Computed values

orthorhombic NbNiIr(210) in Pnma, NSP calculation by r²SCAN => γ_surf 2.38 J/m^2
monoclinic K2GeSe2 in P21/m by r2SCAN+rVV10 => atomic volume 30.2 A^3/atom
Ti2B2C in R-3m by GGA-PBEsol => phonon-limited resistivity along the most conductive direction at 300 K 5.99 μΩ·cm, ratio of the resistivity along the least conductive direction to that along the most conductive 1.03, phonon-limited electrical resistivity at 77 K from the Ziman formula 0.15 μΩ·cm, phonon-limited temperature coefficient of resistivity α (300 K) 0.569 % per K, Drude transport lifetime τ_tr at T = 300 K 59.8 fs, ħω_p (PBEsol) 3.67 eV
HP-Bi2O3 in P31c by r2SCAN+rVV10 => atomic volume 15.5 A^3/atom; vs measured: Bi2O3 (P-421c): volume = 16.88 Å³/atom (diffraction)